Simulation summary

| formula | space group | theory | volume [Å^3/atom] | lab value |
|---|---|---|---|---|
| K2S | Fm-3m | PET-MAD (a learned potential that was trained on r2SCAN), at its own relaxed structure and not DFT's | 33.6 | volume 33.65 Å³/atom (diffraction) |
| LuNiSi3 | Cmmm | HSEsol | 15.3 | - |
| Bi2Ga4O9 | Pbam, No. 55 | HSEsol | 12.7 | volume 13.00 Å³/atom (diffraction) |
| mercurous fluoride (HgF) | I4/mmm, No. 139 | vdW-DF3-opt2 | 18.8 | volume 18.25 Å³/atom (diffraction) |
| hexagonal ReB2 | P63/mmc | revPBE+D3 | 8.9 | volume 9.08 Å³/atom (diffraction) |
| alpha-iron tetraphosphide | - | PBE+U | 14.7 | FeP4 (C2221): volume 14.13 Å³/atom (diffraction) |
| β-triniobium octabromide | - | BEEF-vdW | 28.3 | volume 25.64 Å³/atom (diffraction) |
| MoBr3 | Pmmn | r2SCAN+U+rVV10 | 29.9 | volume 28.53 Å³/atom (diffraction) |
| β-germanium disulfide | - | r2SCAN | 27.9 | volume 25.78 Å³/atom (diffraction) |
| orthorhombic lead hafnate | Pbam, No. 55 | vdW-DF2 | 15.1 | volume 13.97 Å³/atom (diffraction) |
| Zn2P2S6 | C2/m | r2SCAN0 | 20.7 | - |
| NaInTe2 | I4/mcm, No. 140 | LDA | 28.9 | volume 31.53 Å³/atom (diffraction) |